Calculated properties

Pd (#139), neutral vacancy ($\mathrm{V_{Pd}}$), (001) biaxial strain ε = +1%, 27-atom cell, relative to the pure elements; r²SCAN; E$_{form}$ 1.29 eV; vs experiment: Pd (Fm-3m): vacancy formation energy 1.85 eV (by positron annihilation)
PbSnTe2 (R-3m), (11-20) surface, 6.8 Å film; CHGNet 0.3.0 (machine-learned potential); surface energy 0.17 J m-2
ordered Ge$_{0.75}$Si$_{0.25}$ (#186), (10$\bar{1}$0)-oriented surface, slab thickness 3.4 Å, H-passivated; GGA-PBEsol; electron affinity 3.19 eV
Ga$_2$CO (#156), (11$\bar{2}$0)-oriented surface, d$_{slab}$ = 6.6 Å; PW91; WF 5.03 eV
YScInN$_3$ (#44), (010)-oriented surface, d$_{slab}$ = 9.5 Å; HSEsol; calculated band gap 2.36 eV
Na$_3$BN$_2$ (#14), neutral boron interstitial ($\mathrm{B_{i}}$), simulation box of 24 atoms; TPSS; total spin moment per cell 1 μB; largest local magnetic moment (spin contribution) 0.158 μB
MgTiO$_3$, slab cut parallel to the (0001) plane, ca. 9 Å thick, outermost magnesium exchanged for germanium; HSE03; electron affinity 3.37 eV
ordered In$_{1.5}$Ga$_{0.5}$O$_3$ (#146), neutral indium monovacancy ($\mathrm{V_{In}}$) (site 2 of 3), 40-atom simulation cell, with respect to the elemental phases; MACE-MPA-0 (machine-learned potential); E$_{form}$ 7.35 eV
SiAl$_7$ (#123), neutral aluminum-on-silicon antisite defect ($\mathrm{Al_{Si}}$), supercell size: 32 atoms, chemical potential limit: Si-rich; GGA-PBEsol; E$_{form}$ -0.33 eV
β-SiC, (110)-oriented surface, slab thickness 7.7 Å, H-passivated; PBE0@PBE; calculated direct gap E$_g$,dir 3.812 eV; vs experiment: bulk SiC (cubic, F-43m): smallest direct gap 6.0 eV (300 K)
CdZn (P-6m2), (11-20) surface, 10.2 Å film; GGA-PBE; WF 3.98 eV
cubic BaSnO$_3$ (#221); GGA-PBE; mean atomic volume 14.6 Å3/atom; vs experiment: volume 13.87 Å³/atom (diffraction)